formula & symmetry & case & expt. & method & volume [Å3/atom] \\
\hline
2H delafossite silver indium oxide & - & -1% biaxial strain parallel to (0001) & unstrained AgInO2 (R-3m): volume 14.63 Å³/atom (diffraction) & PET-OMAD-S+D3(BJ) (machine-learned potential) & 14.1 \\
In$_2$Ga$_2$N$_3$As & Pm, No. 6 & uniaxial strain ∥ [100]: +1.5% & - & SCAN & 16.0 \\